First-principles data

Sr<sub>2</sub>CuZnO<sub>4</sub> [#123]
functional: GGA-PBEsol
softest optical mode frequency at q = 0 (negative if unstable): 59.15 1/cm

Pb3CdSTe3 [R3m]
functional: DFT-LDA
second-order elastic constant C<sub>33</sub>: 75.05 GPa
second-order elastic constant C<sub>44</sub>: 28.46 GPa
polycrystalline Poisson's ratio ν (Hill average): 0.313
polycrystalline longitudinal sound velocity: 3.231 km s⁻¹
transverse elastic wave velocity in the polycrystal: 1.685 km s⁻¹
Debye temperature from elastic constants: 183.4 K

HfAu<sub>3</sub> [#139]
functional: r²SCAN
atomic volume: 18 Å³ per atom

body-centered tetragonal ZnO, +0.8% [001] uniaxial strain
functional: HSE
theoretical minimum direct energy gap: 2.363 eV
experiment: unstrained ZnO (P63mc): band gap 3.37 eV (300 K)

3R-MoS<sub>2</sub> [#160], -2% [1-100] uniaxial strain
functional: PET-MAD-S 1.6+D3(BJ) (machine-learned potential)
remark: without LO-TO splitting
highest phonon wavenumber at q = 0 (without LO–TO splitting): 443 1/cm
experiment: unstrained MoS2 (P63/mmc): highest zone-centre phonon 470 cm⁻¹ (300 K, infrared reflectivity)

MnFeGa<sub>2</sub> [#225]
functional: PBEsol+DMFT
max. long-lived d moment (PM state): 2.837 μB
largest instantaneous d-shell moment m<sub>inst</sub>: 3.146 μB

AlGa3O6 [Cm]
functional: GGA-PBEsol
K<sub>0</sub>: 175 GPa

CsLuSe<sub>2</sub> [#194]
functional: r²SCAN
softest optical mode frequency at q = 0 (negative if unstable): 30.02 1/cm
ε<sub>∞</sub> (isotropic average): 5.140
directionally averaged long-wavelength refractive index: 2.267
refractive index difference n<sub>e</sub> − n<sub>o</sub>: -0.158